DFT results

Task: estimate the DFT (LDA) result for orthorhombic NdFe6Ga6 in Immm, no. 71 (compare: mixture) (remark: 4f levels left out).
Answer: volume in LDA 13.32 Å³ per atom and formation energy in LDA -0.256 eV per atom

Q: What does DFT-HSE06 give for tetragonal spinel CuCr2O4?
A: The calculated band gap is 2.23 eV.

Q: What does r²SCAN+rVV10 give for triclinic MgZr(PO4)2·4H2O in P-1, no. 2?
A: The density is 2.73 g/cm³, the energy above competing phases is -10 meV/atom and the cohesive energy is 4.87 eV/atom.

Task: estimate the DFT-r2SCAN result for orthorhombic Fe3Pd5 in Cmmm, no. 65.
Answer: bulk modulus 180 GPa

Task: estimate the DFT-r2SCAN result for the monoclinic RbCr3S5 (4 0 -3) surface in C2/m, no. 12 (remark: may be polar).
Answer: surface energy 0.63 J/m²

Task: estimate the DFT-r2SCAN result for trigonal NbVSnC in P-3m1, no. 164 (spin-unpolarized).
Answer: calculated band gap 0.00 eV

Task: estimate the DFT-r2SCAN result for the tetragonal Fe3Co (2 1 1) surface in P4/mmm, no. 123.
Answer: work function 4.34 eV

Task: estimate the DFT-r2SCAN result for hexagonal Cr2GaC in P6_3/mmc, no. 194.
Answer: net magnetic moment 0.00 μB per atom

Task: estimate the DFT-r2SCAN result for rhombohedral LuGa(BO3)2 in R-3, no. 148.
Answer: density 6.11 g/cm³, energy above competing phases 4 meV/atom and cohesive energy 6.49 eV/atom

Task: estimate the DFT-r2SCAN result for the orthorhombic Ti2ZnGa3 (1 3 1) surface in Cmmm, no. 65.
Answer: surface energy 1.46 J/m²

Q: What does DFT-r2SCAN give for the orthorhombic Sr2AuIn5 (1 3 2) surface in Cmcm, no. 63?
A: The surface energy is 0.55 J/m².

Task: estimate the DFT-r2SCAN result for the cubic CaPd3O4 (1 1 1) surface in Pm-3n, no. 223.
Answer: surface energy 1.58 J/m²

Task: estimate the r²SCAN+U result for the rhombohedral TlFeF6 (01-15) surface in R-3, no. 148.
Answer: ionization potential 9.70 eV

Task: estimate the DFT-r2SCAN result for kotulskite (PdTe) in P63/mmc.
Answer: shear modulus 19 GPa and Young's modulus 54 GPa

Task: estimate the the RPA on formation and cohesion (on r²SCAN's orbitals) result for Re2C in P63/mmc.
Answer: cohesive energy by the RPA 7.71 eV per atom and formation energy by the RPA -0.101 eV per atom

Q: What does DFT-r2SCAN give for monoclinic Hf4C2O in C2/m, no. 12?
A: The calculated band gap is 0.00 eV.

Q: What does DFT-r2SCAN give for orthorhombic FeB in Cmcm, no. 63?
A: The largest atomic moment is 1.99 μB, the magnetisation is 1.39 T, the size of the spin polarisation at Fermi level is 47.7 % and the lead of parallel spins over the best other order is 40 meV per magnetic atom.
When FeB (Pnma) is measured, the ordered moment is 1.1 μB (for Fe, 4 K, magnetisation) and the saturation moment per atom is 0.56 μB (extrapolated to 0 K).

Task: estimate the derived from G0W0 from HSE06 result for monoclinic ordered SrSe0.25S0.75 in C2/m, no. 12.
Answer: widening of HSE06's gap by G0W0 1.12 eV

Q: What does AFQMC on cohesion (with the RPA's size correction) give for tetragonal LiAlO2 in I-42d, no. 122?
A: The cohesive energy by AFQMC is 5.68 eV per atom and the share of the cohesive energy that comes from correlation is 29 %.

Q: What does DFT-r2SCAN give for cubic Cu6CdO8 in Fm-3m, no. 225?
A: The shear modulus is 44 GPa and the Young's modulus is 119 GPa.

Q: What does DFT-r2SCAN give for tetragonal MnCoAl5 in P4/mmm, no. 123?
A: The shear modulus is 71 GPa and the Young's modulus is 175 GPa.

Q: What does r²SCAN+rVV10 give for monoclinic ordered Hg0.5Cd0.5O in C2/m, no. 12?
A: The formation energy is -0.89 eV per atom.

Task: estimate the r²SCANh result for LiScO2 in I41/amd.
Answer: calculated band gap 5.49 eV

Task: estimate the r²SCAN+rVV10 result for tetragonal Ga2SiSe in I-42d, no. 122.
Answer: shear modulus 38 GPa and Young's modulus 96 GPa

Task: estimate the DD-RSH-CAM with spin-orbit coupling result for ilmenite-type CuVO3 in R-3, no. 148.
Answer: calculated band gap 1.63 eV

Task: estimate the AFQMC on the volume (with the RPA's size correction and r²SCAN's curve) result for monoclinic Bi(SO4)F in C2/m, no. 12.
Answer: bulk modulus by AFQMC 73.1 GPa and volume by AFQMC 14.48 Å³ per atom

Q: What does DFT-r2SCAN give for the (0001) surface of LiBaP in P63/mmc?
A: The surface energy is 0.70 J/m².

Task: estimate the r²SCAN+rVV10 result for orthorhombic ordered Sr0.5Ca0.5CO3 in Pmc2_1, no. 26.
Answer: formation energy -2.49 eV per atom

Q: What does DFT-HSE06 give for rhombohedral Mg3WO6 in R3, no. 146?
A: The calculated least direct gap is 5.11 eV, the density is 5.58 g/cm³ and the energy above competing phases is 18 meV/atom.

Task: estimate the r²SCAN+U result for the monoclinic Mg5VO6 (1 0 -1) surface in C2/m, no. 12.
Answer: surface energy 1.14 J/m²

Task: estimate the the RPA on the spins' coupling (on r²SCAN+U's orbitals) result for NaMnSi2O6 clinopyroxene (remark: too small to rank the orders).
Answer: lead of parallel spins by the RPA -2 meV per magnetic atom

Q: What does DFT-r2SCAN give for monoclinic RbBiO2 in C2/c, no. 15?
A: The shear modulus is 16 GPa and the Young's modulus is 39 GPa.